## rhombohedral HgIn4As4S (R3m)
r²SCAN results
formation enthalpy: -0.37 eV per atom

## Hf2Ge (I4/mcm), +1.5% uniaxial strain along [100]
PBEsol results
intrinsic resistivity at 300 K: 23.2 micro-ohm cm
experiment: unstrained Hf2Ge (I4/mcm): resistivity 40 μΩ cm (polycrystal, 293 K, four-probe)

## rhombohedral MgCdZnTeO6 (R3)
DD-RSH-CAM results
theoretical band gap E_g: 5.15 eV

## cubic Cs2HgPbCl6 (Fm-3m)
PBEsol+D3(BJ) results
harmonic average of the effective mass of holes over crystal directions: 0.492 m0

## tetragonal NaLiSrSiO4 (I-4), -3% biaxial strain parallel to (001)
PBEsol results
remark: without LO-TO splitting
highest-frequency Γ mode without LO–TO splitting: 870 cm^-1

## tetragonal Mo3Cr5 (P4/mmm)
HSE06 results
formation enthalpy: 0.71 eV per atom

## TiAl3-type Pd3In (I4/mmm), at 5 GPa
AM05 results
N(E) within ~0.2 eV of E_F: 0.425 states/eV per atom
average band velocity magnitude at E_F: 6.174 10⁵ m/s

## cubic ScAgPb (F-43m)
r²SCAN results
volume per atom: 23.8 A^3/atom

## rhombohedral LaPdGaSi (R3m)
MS2 results
N(E) within ~0.2 eV of E_F: 0.430 states/eV per atom
average band velocity magnitude at E_F: 5.417 10⁵ m/s

## cubic ZnPd2In (Fm-3m)
HSE06 results
N(E) within ~0.2 eV of E_F: 0.296 states/eV per atom
average band velocity magnitude at E_F: 12.13 10⁵ m/s

## γ-titanium aluminide
EAM (force field) results
remark: without LO-TO splitting
highest-frequency Γ mode without LO–TO splitting: 411 cm^-1

## tetragonal MgAuCu2 (I-4m2)
EAM (force field) results
volume per atom: 15.7 A^3/atom